Calculated properties

When rhombohedral KMnCl4 (space group R-3, no. 148) is calculated with r²SCAN+U, the ρ is 2.39 g/cm³ and the decomposition energy (negative if stable) is 32 meV atom⁻¹.
We ran rev-vdW-DF2 on cubic MoSeI (space group F-43m, no. 216) and found that its average volume per atom is 24.2 Å³/atom.
When orthorhombic CaCoRu2B2 (space group Cmmm, no. 65) is calculated with DFT (PBE), the average volume per atom is 12.5 Å³/atom.
When orthorhombic LuSBr (space group Pmmn, no. 59) is calculated with DFT (PBE), the average volume per atom is 32.8 Å³/atom.
When tetragonal CeRh4In3 (space group P4/mmm, no. 123) is calculated with DFT (PBE), the heat of formation is -0.52 eV per atom.
We ran r²SCAN+rVV10 on Na2CaSb2 (space group P42/mnm) and found that its ρ is 3.72 g/cm³, its decomposition energy (negative if stable) is 70 meV atom⁻¹ and its cohesive energy is 2.70 eV per atom.
We ran DFT (PBE) on NdCrGe3 (space group P63/mmc) and found that its ρ is 7.28 g/cm³, its decomposition energy (negative if stable) is 44 meV atom⁻¹ and its Fermi-level density of states is 0.41 per eV per atom.
When rhombohedral YAuSn (space group R3m, no. 160) is calculated with DFT (LDA), the ρ is 9.62 g/cm³ and the Fermi-level density of states is 0.09 per eV per atom.
When Ra4CuO5 (space group Cmcm) is calculated with r²SCAN+rVV10, the net spin moment is 0.00 μB per atom.
We ran DFT (r2SCAN) on cubic strontium digermanide (SrGe2) (space group P4_332, no. 212) and found that its average volume per atom is 25.6 Å³/atom. In experiments on SrGe2 (P-3m1), the volume is 25.11 Å³/atom (diffraction).
When tetragonal Rb4Pb4Sn5 (space group I4mm, no. 107) is calculated with hybrid DFT (HSE06), the theoretical band-gap energy is 1.58 eV.
When Na6MgS4 (space group P63mc) (compare: mixture) is calculated with RPBE against the same mixture, the RPBE energy relative to the mixture of competing phases is 9 meV atom⁻¹.
When VO (space group P63/mmc) is calculated with r²SCANh, the heat of formation is -2.50 eV per atom. Measurements on VO (Fm-3m) find a formation enthalpy of -420 kJ/mol (298 K).
When tetragonal silver indium telluride (AgInTe2) (space group I-42d, no. 122) is calculated with DFT (r2SCAN), the ρ is 5.82 g/cm³, the decomposition energy (negative if stable) is -37 meV atom⁻¹ and the cohesive energy is 2.83 eV per atom. In the lab, it shows a density of 6.12 g/cm³ (chalcopyrite, X-ray) and a cohesive energy of 2.68 eV per atom (mass spectrometry).
When RbNa2Zn3As3 (space group P63/mmc) is calculated with DFT (r2SCAN), the heat of formation is -0.55 eV per atom.
When orthorhombic KTcO(PO4) (space group Pnma, no. 62) is calculated with DFT (r2SCAN), the ρ is 3.90 g/cm³, the decomposition energy (negative if stable) is 54 meV atom⁻¹ and the cohesive energy is 5.19 eV per atom.
When cubic MgNiIrGa (space group F-43m, no. 216) is calculated with DFT (r2SCAN), the energy of the lowest non-ferromagnetic order relative to the ferromagnetic state is 6 meV per magnetic atom.
We ran HSEsol on defect chalcopyrite mercury gallium selenide (space group I-4, no. 82) and found that its heat of formation is -0.62 eV per atom.
When orthorhombic Sc2OsC2 (space group Immm, no. 71) is calculated with DFT (r2SCAN), the average volume per atom is 11.9 Å³/atom.
We ran the RPA on formation and cohesion (on PBEsol's orbitals) on hexagonal LaAuGe (space group P6_3mc, no. 186) and found that its energy of formation from the elements within the RPA is -0.88 eV per atom.
When tetragonal Mg3Pd4Pt2Cu3 (space group P-4m2, no. 115) is calculated with DFT (r2SCAN), the rigidity modulus is 46 GPa and the modulus of elasticity is 124 GPa.
We ran hybrid DFT (HSE06) on B20 ruthenium monosilicide and found that its theoretical minimum direct energy gap is 0.87 eV. As measured, it has a band gap of 0.31 eV (activated resistivity).
When cubic KTl2AlF6 (space group Fm-3m, no. 225) is calculated with DFT (PBE), the ρ is 5.67 g/cm³, the decomposition energy (negative if stable) is -13 meV atom⁻¹ and the cohesive energy is 4.26 eV per atom.
We ran DFT (PBE) on TbS (space group Fm-3m) and found that its ρ is 7.41 g/cm³, its decomposition energy (negative if stable) is -215 meV atom⁻¹ and its Fermi-level density of states is 0.45 per eV per atom. Measurements on it find a density of 7.56 g/cm³ (NaCl type).